First-principles data

formula, measured, method, remark, highest zone-center phonon [cm-1]
rock-salt ILi, "ILi (Fm-3m): highest zone-centre phonon = 144 cm⁻¹ (film, far-infrared transmission)", HSE06, without LO-TO splitting, 114